Simulation summary

When NbW2TiC4 in Cmm2 is calculated with r²SCAN+SOC, the mean atomic volume is 10.8 Å3/atom. We ran SCAN on CuPN2 in I-42d and found that its calculated lowest direct band-gap energy E_dir is 2.393 eV. We ran HSE06 on BiNbBaO6 in P312 and found that its E_form is -2.09 eV atom⁻¹. When RbLiZnF6 in P312 (+1.5% uniaxial strain along [0001], other dimensions held) is calculated with PET-OMAD-S (machine-learned potential) (remark: without LO-TO splitting), the highest-frequency Γ mode without LO–TO splitting is 468 cm^-1. When body-centered cubic tantalum (+2% uniaxial strain along [001]) is calculated with BEEF-vdW, the near-Fermi-level density of states (DOS, window half-width ≈ 0.2 eV) is 1.393 states/eV per atom, the average Fermi velocity is 5.668 10⁵ m/s, the orientationally averaged unscreened plasma frequency is 8.535 eV, the in-plane Drude plasma frequency is 8.632 eV, the Drude plasma frequency for light polarized along c is 8.337 eV and the orientationally averaged ρλ figure of merit is 4.378 10⁻¹⁶ Ω m². In experiments on unstrained Ta (Im-3m), the plasma energy is 6.2 eV and the plasma energy is 7.2 eV (295 K, Drude fit). We ran PET-OMAD-S+D3(BJ) (machine-learned potential) on ordered Mg0.125Cd0.875S0.125Se0.875 in P3m1 (-1.5% biaxial strain in the (0001) plane) and found that its E(ε) − E(0) is 3.070 meV/atom and its average in-plane stress (σxx + σyy)/2 (tensile > 0) is -1.250 GPa. When SrPtGa2Si in I4mm is calculated with r²SCAN, the intrinsic resistivity at 300 K is 20.1 μΩ cm. We ran SOGGA11 on ordered MgSe0.5Te0.5 in R-3m (+0.5% uniaxial strain along [1-100]) and found that its mean atomic volume is 23.2 Å3/atom.